Task: estimate the PET-OMAD-S (machine-learned potential) result for Y4Pd4GaBi (P4/m).
Answer: elastic tensor component C44 36.22 GPa

Task: estimate the PET-OMat-S (machine-learned potential) result for ordered Ga0.5Al0.5Sb (R3m, #160).
Answer: elastic tensor component C44 26.05 GPa, Poisson's ratio (Hill) 0.246, Vickers hardness (empirical model) 4.440 GPa, polycrystalline longitudinal elastic wave velocity vl 4.314 km s⁻¹, polycrystalline transverse sound velocity 2.505 km s⁻¹ and θD from the mean sound velocity 265.9 K
Measurements on Ga0.5Al0.5Sb (alloy, F-43m) find a Knoop hardness of 335 kgf/mm², or 3.29 GPa (polycrystal).

Q: What does SevenNet-l3i5 (machine-learned potential) give for intermetallic HfVNi2 (P4/mmm, #123)?
A: The elastic tensor component C44 is 34.81 GPa, the Poisson's ratio (Hill) is 0.433, the polycrystalline longitudinal elastic wave velocity vl is 4.626 km s⁻¹, the polycrystalline transverse sound velocity is 1.590 km s⁻¹ and the θD from the mean sound velocity is 222.5 K.

Task: estimate the DFT (LDA) result for rock-salt HfN (Fm-3m).
Answer: elastic tensor component C44 130.8 GPa, Poisson's ratio (Hill) 0.256, polycrystalline longitudinal elastic wave velocity vl 6.199 km s⁻¹, polycrystalline transverse sound velocity 3.553 km s⁻¹ and θD from the mean sound velocity 526.5 K
Experimentally, HfN (Fm-3m) has a C44 of 150 GPa (rock salt), a Poisson's ratio of 0.25 (cubic) and a Debye temperature of 291 K (NaCl type, 298 K, diffraction, X-ray Debye-Waller factors).

Task: estimate the DFT-PBEsol result for rock-salt TiN.
Answer: elastic tensor component C44 170.4 GPa, Poisson's ratio (Hill) 0.228, polycrystalline longitudinal elastic wave velocity vl 10.15 km s⁻¹, polycrystalline transverse sound velocity 6.026 km s⁻¹ and θD from the mean sound velocity 944.9 K
When it is measured, the C44 is 163 GPa (cubic), the Poisson's ratio is 0.23 (298 K), the longitudinal speed of sound is 9.4 km/s (Brillouin scattering), the transverse speed of sound is 5.72 km/s (Brillouin scattering) and the Debye temperature is 636 K (B1, calorimetric, computed per mole of metal atoms, not per mole of all atoms, low-temperature specific heat).

Task: estimate the PET-MAD-S 1.6 (machine-learned potential) result for CSi3 (P3m1).
Answer: elastic tensor component C44 70.74 GPa, Poisson's ratio (Hill) 0.242, Vickers hardness (empirical model) 10.73 GPa, polycrystalline longitudinal elastic wave velocity vl 8.718 km s⁻¹, polycrystalline transverse sound velocity 5.085 km s⁻¹ and θD from the mean sound velocity 687.9 K

Task: estimate the DFT-PBE result for Hg4S2SeTe (P3m1).
Answer: elastic tensor component C44 11.26 GPa, Poisson's ratio (Hill) 0.359, polycrystalline longitudinal elastic wave velocity vl 2.853 km s⁻¹, polycrystalline transverse sound velocity 1.336 km s⁻¹ and θD from the mean sound velocity 143.6 K

Q: What does DFT-r2SCAN give for face-centered cubic Ir?
A: The elastic tensor component C44 is 277.2 GPa, the Poisson's ratio (Hill) is 0.239, the polycrystalline longitudinal elastic wave velocity vl is 5.572 km s⁻¹, the polycrystalline transverse sound velocity is 3.264 km s⁻¹ and the θD from the mean sound velocity is 445.0 K.
In experiments on it, the C44 is 256 GPa (single crystal, 300 K), the Poisson's ratio is 0.26 (fcc, 298 K, annealed), the longitudinal speed of sound is 5380 m/s (fcc, 293 K), the transverse speed of sound is 3.05 km/s (fcc) and the Debye temperature is 425 K (fcc, 0 K).

Q: What does DFT-PBE give for half-Heusler ScPtSb (F-43m)?
A: The elastic tensor component C44 is 61.68 GPa, the Poisson's ratio (Hill) is 0.295, the polycrystalline longitudinal elastic wave velocity vl is 4.461 km s⁻¹, the polycrystalline transverse sound velocity is 2.406 km s⁻¹ and the θD from the mean sound velocity is 286.7 K.

Task: estimate the PW91 result for wurtzite InSb (remark: doubtful).
Answer: elastic tensor component C44 15.68 GPa, Poisson's ratio (Hill) 0.288, Vickers hardness (empirical model) 2.761 GPa, polycrystalline longitudinal elastic wave velocity vl 3.387 km s⁻¹, polycrystalline transverse sound velocity 1.847 km s⁻¹ and θD from the mean sound velocity 184.7 K
Experiment gives InSb (F-43m) a Poisson's ratio of 0.298 (isotropic average of measured elastic constants), a Knoop hardness of 220 kgf/mm² (25 g load, orientation-dependent), a longitudinal speed of sound of 3.59 km/s (293 K), a transverse speed of sound of 1.91 km/s (293 K) and a Debye temperature of 202 K.

Task: estimate the SevenNet-0 (machine-learned potential) result for Al2NP (R3m).
Answer: elastic tensor component C44 38.41 GPa, Poisson's ratio (Hill) 0.316, Vickers hardness (empirical model) 5.369 GPa, polycrystalline longitudinal elastic wave velocity vl 6.915 km s⁻¹, polycrystalline transverse sound velocity 3.586 km s⁻¹ and θD from the mean sound velocity 486.1 K

Q: What does PET-OMat-S (machine-learned potential) give for ruthenium oxide (RuO2) (P4_2/mnm, #136)?
A: The elastic tensor component C44 is 115.8 GPa.

Task: estimate the MACE-MPA-0 (machine-learned potential) result for ordered ScIn0.5Ga0.5S3 (P-6m2, #187).
Answer: elastic tensor component C44 29.83 GPa, Poisson's ratio (Hill) 0.378, polycrystalline longitudinal elastic wave velocity vl 5.486 km s⁻¹, polycrystalline transverse sound velocity 2.429 km s⁻¹ and θD from the mean sound velocity 290.1 K

Task: estimate the DFT-PBEsol result for Cd2AsI (R3m, #160).
Answer: elastic tensor component C44 2.89 GPa and Poisson's ratio (Hill) 0.370

Task: estimate the SevenNet-l3i5 (machine-learned potential) result for copper gold gallium selenide (CuAuGa2Se4) (I-4, #82).
Answer: elastic tensor component C44 20.54 GPa, Poisson's ratio (Hill) 0.367, polycrystalline longitudinal elastic wave velocity vl 3.576 km s⁻¹, polycrystalline transverse sound velocity 1.638 km s⁻¹ and θD from the mean sound velocity 190.2 K

Task: estimate the EAM (force field) result for α-Ti (P6_3/mmc, #194).
Answer: elastic tensor component C44 52.42 GPa, Poisson's ratio (Hill) 0.309, polycrystalline longitudinal elastic wave velocity vl 6.267 km s⁻¹, polycrystalline transverse sound velocity 3.297 km s⁻¹ and θD from the mean sound velocity 421.4 K
Measurements on it find a C44 of 47 GPa (hcp, single crystal), a Poisson's ratio of 0.34 (hcp), a longitudinal speed of sound of 6.07 km/s (polycrystal, 295 K), a transverse speed of sound of 3182 m/s (293 K) and a Debye temperature of 415 K (α, A3).

Task: estimate the DFT-r2SCAN result for α-cristobalite GeO2.
Answer: elastic tensor component C44 46.68 GPa

Task: estimate the SevenNet-l3i5 (machine-learned potential) result for niobium zirconium carbide (NbZrC2) (P4/nmm, #129).
Answer: elastic tensor component C44 125.7 GPa, Poisson's ratio (Hill) 0.240, polycrystalline longitudinal elastic wave velocity vl 8.057 km s⁻¹, polycrystalline transverse sound velocity 4.714 km s⁻¹ and θD from the mean sound velocity 673.6 K

Q: What does PET-OMat-S (machine-learned potential) give for cesium platinum germanide (CsPtGe3) (I4mm, #107)?
A: The elastic tensor component C44 is 33.04 GPa.

Task: estimate the SevenNet-0 (machine-learned potential) result for Mg3SSeTe (P3m1, #156).
Answer: elastic tensor component C44 14.90 GPa, Poisson's ratio (Hill) 0.319, polycrystalline longitudinal elastic wave velocity vl 4.689 km s⁻¹, polycrystalline transverse sound velocity 2.419 km s⁻¹ and θD from the mean sound velocity 265.9 K

Q: What does DFT-PBE give for Mn (Fm-3m, #225)?
A: The elastic tensor component C44 is 173.0 GPa, the Poisson's ratio (Hill) is 0.305, the polycrystalline longitudinal elastic wave velocity vl is 7.283 km s⁻¹, the polycrystalline transverse sound velocity is 3.858 km s⁻¹ and the θD from the mean sound velocity is 583.1 K.
Experimentally, Mn (A12, I-43m) has a transverse speed of sound of 3280 m/s. Experimentally, Mn (I-43m) has a Debye temperature of 400 K (calorimetric, heat capacity Debye fit). Experimentally, Mn (α, I-43m) has a longitudinal speed of sound of 5560 m/s, or 5.56 km/s (293 K). Experimentally, Mn (α, complex cubic, I-43m) has a Poisson's ratio of 0.24.

Task: estimate the WC result for stannite Cu2HgSiTe4 (I-42m, #121).
Answer: elastic tensor component C44 27.37 GPa, Poisson's ratio (Hill) 0.334, polycrystalline longitudinal elastic wave velocity vl 3.538 km s⁻¹, polycrystalline transverse sound velocity 1.767 km s⁻¹ and θD from the mean sound velocity 194.3 K

Task: estimate the DFT-PBE result for tin zirconium oxide (SnZrO3) (Pm-3m, #221).
Answer: elastic tensor component C44 60.22 GPa, Poisson's ratio (Hill) 0.293, polycrystalline longitudinal elastic wave velocity vl 6.632 km s⁻¹, polycrystalline transverse sound velocity 3.586 km s⁻¹ and θD from the mean sound velocity 486.7 K

Q: What does MACE-MPA-0 (machine-learned potential) give for In4Al2P3Sb3 (P3m1)?
A: The elastic tensor component C44 is 19.23 GPa, the Poisson's ratio (Hill) is 0.321, the Vickers hardness (empirical model) is 3.349 GPa, the polycrystalline longitudinal elastic wave velocity vl is 4.264 km s⁻¹, the polycrystalline transverse sound velocity is 2.191 km s⁻¹ and the θD from the mean sound velocity is 237.5 K.